Antimony replacing selenium (SbSe) (next to 3 W) in MoWSe₂Te₂ in P3m1, No. 156 (1 in 8) was studied in PBE+D3(BJ), where its substitution energy equals 1.9 eV.
Within GGA-PBE, CoAl in R-3m is found to have a near-Fermi-level density of states (DOS, window half-width ≈ 0.2 eV) of 0.871 states/eV per atom, a mean Fermi velocity ⟨vF⟩ of 3.332 10⁵ m/s, a spin polarization P close to the Fermi level of -48.52 % and a max. atomic spin moment ms of 0.840 Bohr magnetons.
Sc2Ta2GaAs in F222 was studied in r²SCAN, where its theoretical bandgap energy equals 0.0 eV.
ZrGeSi in F222, No. 22 was studied in PET-OMat-S (machine-learned potential), where its average volume per atom equals 18 Å^3/atom.
Within PBE+D3(BJ), TiS₂ in P3̄m1, No. 164 is found to have a mean Fermi velocity ⟨vF⟩ of 3.314 10⁵ m/s.
Within PBE+D3(BJ), an ultrathin sheet of tolbachite (CuCl₂) (1 layer) is found to have a max. atomic spin moment ms of 0.499 Bohr magnetons.
An ultrathin sheet of In₂SeS in P2₁/m, No. 11 (1 layer) was studied in PBE+D3(BJ), where its ΔEf equals -0.4 eV atom⁻¹.
Within GGA-PBEsol, the (010) surface of RhPbBi in Ima2 (10.1 Å film) is found to have a mean nearest-neighbor separation of 2.746 Å, a slab thickness between the outermost nuclei of 9.110 Å and a min. internuclear distance of 2.681 Å.
Within DFT-LDA, a neutral W vacancy (next to 3 S and 3 Te) in W2S3Te in P3m1 (24-atom cell, from the pure elements) (remark: doubtful: it includes the strain energy of another functional's geometry) is found to have a formation energy of 3.1 eV.
Mo₄S₆SeTe in P3m1, No. 156 was studied in PBE+D3(BJ), where its a-axis lattice constant equals 3.203 Å and its c lattice constant equals 24.66 Å.
PbSnSi₄C₅Ge in Cm, No. 8 was studied in LAK (remark: doubtful: it includes the strain energy of another functional's geometry), where its ΔEf equals 0.5 eV atom⁻¹.
ScYF₆ in Fm3̄m, No. 225 was studied in r²SCAN, where its a-axis lattice constant equals 8.392 Å.
the (100) SnCuMn₂ surface in Ama2, No. 40 (8.6 Å film) was studied in GGA-PBEsol, where its work function φ equals 4.5 eV.
Within GGA-PBE, SnZrHf₂O₈ in I4̄2m, No. 121 is found to have an εs of 124.
Within GGA-PBEsol, the (010) MoTa surface in Cmmm, No. 65 (13.8 Å film) is found to have a mean nearest-neighbor separation of 2.718 Å, a slab thickness between the outermost nuclei of 11.53 Å and a min. internuclear distance of 2.684 Å.
Neutral antisite niobium on the aluminum sublattice (NbAl) (site 2 of 2) in Nb₃TaAl₄O₁₆ in Immm, No. 71 (24-atom cell) was studied in PBE0@PBE, where its theoretical maximum bandgap in the neighbourhood of the Fermi energy equals 2.536 eV and its theoretical occupied-unoccupied gap equals 2.178 eV.
A neutral carbon interstitial (Cᵢ) in Ge₇C in C2/m, No. 12 (32-atom cell) was studied in DFT-LDA, where its near-Fermi-level density of states (DOS, window half-width ≈ 0.4 eV) equals 0.171 states/eV per atom.
Within PET-MAD-S 1.6 (machine-learned potential), Al₃Mg₆BS₁₂ in Pm, No. 6 is found to have a speed of sound (shear waves, polycrystal) of 3.323 km/s and a θD^el of 406.1 K.
Sn₂Au₃Mn₃ in Amm2, No. 38 was studied in GGA-PBE, where its near-Fermi-level density of states (DOS, window half-width ≈ 0.4 eV) equals 0.684 states/eV per atom, its spin polarization P close to the Fermi level equals -44.36 % and its max. atomic spin moment ms equals 3.602 Bohr magnetons.
Within GGA-PBEsol, Ba3B6Sn2O16 in P-1 is found to have a D_calc of 4.826 g/cm^3, a mean nearest-neighbor separation of 1.616 Å, an a-axis lattice constant of 5.144 Å, a lattice constant b of 7.682 Å, a c lattice constant of 8.909 Å and a mean separation ⟨d⟩ between tin and its 4 closest neighbors of 1.981 Å.
VTiSi₄ in Pm, No. 6 was studied in GGA-PBE, where its a-axis lattice constant equals 3.483 Å, its lattice constant b equals 3.570 Å, its c lattice constant equals 6.848 Å, its D_calc equals 4.258 g/cm^3, its mean nearest-neighbor separation equals 2.484 Å and its mean separation ⟨d⟩ between titanium and its 10 closest neighbors equals 2.647 Å.
Within rigid-ion Morse (force field), ZrGeO4 in C2/m (remark: doubtful: it relaxed to a cell whose proportions differ from the given one's by over 8%) is found to have an average volume per atom of 13 Å^3/atom. When ZrGeO4 (I41/a) is measured, the volume is 10.41 Å³/atom (diffraction).
Within GGA-PBEsol, the (112̄0) ZrSiC₂ surface in P6₃mc, No. 186 (8.4 Å film) is found to have a CBM depth below vacuum of 3.1 eV.
Within PBE+D3, the (100) surface of β-Ga2O3 in C2/m (17.9 Å film) is found to have a CBM depth below vacuum of 4.7 eV. Experiment gives the (100) surface of Ga2O3 (C2/m) an electron affinity of 4 eV (single crystal, (100) face, photoemission spectroscopy).